Simulation summary

When a sheet of CdSnCl4 is calculated with HSE03, the calculated E_g (direct) is 4.170 eV.
We ran DFT-PBE on In4GaAl2P7 (R3m, No. 160) (ε_[11-20] = -1.5%, uniaxial) and found that its volume is 24 Å³/atom.
We ran DFT-PBE on FeCo3B4 (Pm) and found that its calculated band gap is 0.0 eV.
We ran PBE+D3(BJ) on MoSeS (C2/m) (+2% biaxial strain in the (100) plane) and found that its hole eff. mass (directional harmonic avg.) is 0.726 m_e, its strain energy is 10.66 meV per atom and its average in-plane stress (tensile positive) is 4.623 GPa.
When FeSeO4 (Cmcm) is calculated with DFT-PBEsol (remark: not the ground state), the ΔE_f is -0.9 eV per atom.
When MgZnO2 (Cm) (+0.75% biaxial strain in the (001) plane) is calculated with PET-OMAD-S+D3(BJ) (machine-learned potential), the volume is 12 Å³/atom.
In the lab, HfTiO4 (Pbcn) shows a density of 7.21 g/cm³. We ran DFT-PBEsol on HfTiO4 (P21/c) and found that its theoretical density is 7.097 g/cm3, its mean nearest-neighbour distance is 1.968 Å, its unit cell dimension a is 5.592 Å, its cell length b is 4.720 Å, its c is 5.608 Å and its lattice angle β of the conventional cell is 113.4 deg.
We ran DFT-PBEsol on Li7NbO6 (R3, No. 146) (-2% (0001) biaxial strain) and found that its volume is 9 Å³/atom.
We ran DFT (LDA) on stannic sulfide (I-42d, No. 122) and found that its volume is 25 Å³/atom.
In experiments on Ga2O3 (α, corundum, R-3c) at ambient pressure, the band gap is 5.1 eV. When corundum-type gallia (pressure: 6 GPa) is calculated with PBE+D3(BJ), the calculated band gap is 2.6 eV.
We ran DFT-PBE on Li3SrInTe4 (P-43m, No. 215) (remark: doubtful) and found that its static ε_r is 10.
Experiment gives Ni (Fm-3m) a bulk modulus of 177.3 GPa (soft). We ran DFT-r2SCAN on Ni (Fm-3m) and found that its bulk modulus K is 220 GPa.
When AgAuF4 (I4/mcm) is calculated with HSE06@PBE, the calculated band gap is 3.2 eV.
We ran PBE0@PBE on InAl3P2As2 (Pmm2) (+3% biaxial strain in the (010) plane, other dimensions held) and found that its calculated band gap is 2.5 eV.
When As2AlB3N6 (P3m1, No. 156) is calculated with GFN1-xTB (tight binding), the volume is 11 Å³/atom.
We ran DFT-PBEsol on a sheet of ordered InSe0.5S0.5 (ε_biax = +1.2% in plane) and found that its strain energy is 2.096 meV per atom and its mean in-plane stress (σ_xx + σ_yy)/2 (negative in compression) is 0.871 N/m.
We ran DFT-PBE on Pb2OF2 (Cmmm, No. 65) and found that its hole eff. mass (directional harmonic avg.) is 0.705 m_e.
We ran MACE-MPA-0+D3(BJ) (machine-learned potential) on Na2TaNbO6 (R3) and found that its volume is 13 Å³/atom.
Measurements on TiC (Fm-3m) find a bulk modulus of 242 GPa (NaCl structure, from elastic constants). We ran revPBE on rock-salt titanium(IV) carbide and found that its bulk modulus K is 241 GPa.
When TiMoN2 (P3m1, No. 156) (-1.5% (10-10) biaxial strain) is calculated with PET-MAD-S 1.6 (machine-learned potential), the volume is 10 Å³/atom.
We ran DFT-PBEsol on Fe2CoPt2Ir3 (Pmm2, No. 25) (-3% (010) biaxial strain) and found that its volume is 13 Å³/atom.
When VMoO5 (P4/n) at ambient pressure is measured, the volume is 13.30 Å³/atom (diffraction). We ran PET-OMat-S (machine-learned potential) on vanadyl molybdate (I4mm, No. 107) (pressure: 5 GPa) and found that its volume is 16 Å³/atom.
When In3Al2Sb5 (Imm2) (on the lattice of Ga3Al2Sb5) is calculated with DFT-PBEsol, the calculated band gap is 0.7 eV.
When MgCd2Zn2S5 (R3m) is calculated with MACE-MPA-0 (machine-learned potential), the ΔE_f is -0.8 eV per atom.
Experiment gives unstrained AlAs (cubic, F-43m) a band gap of 2.16 eV (indirect). We ran PBE0@PBE on wurtzite AlAs (P63mc) (+3% biaxial strain in the (0001) plane) and found that its calculated band gap is 2.4 eV.
When cubic perovskite calcium hafnium oxide (Pm-3m, No. 221) (pressure: 4 GPa) is calculated with WC, the electron band mass is 0.49 m_e.
When HfZrSi2S8 (I-4m2, No. 119) is calculated with DFT-PBEsol, the bulk modulus K is 92 GPa.
When Ag2CuO3 (C2/c) (+4.5% uniaxial strain along [100], other dimensions held) is calculated with DFT-PBEsol, the mean nearest-neighbour distance is 2.005 Å, the shortest Cu nearest-neighbour distance is 1.931 Å and the longest Cu bond length in the first coordination shell is 1.945 Å.
We ran PET-OMat-S (machine-learned potential) on CoNi3Ge2Si2 (Pmm2, No. 25) (ε_[010] = -2.4%, uniaxial) and found that its volume is 12 Å³/atom.
We ran DFT-PBEsol on NbMoN2 (P-3m1, No. 164) (+2% (0001) biaxial strain) and found that its volume is 10 Å³/atom.
When ordered Sc0.6Ga0.4N (C2/m, No. 12) (-2.25% (001) biaxial strain) is calculated with DFT-PBEsol, the electron band mass is 0.41 m_e.
We ran SCAN on LaZrBr2 (R3m, No. 160) and found that its calculated band gap is 0.0 eV.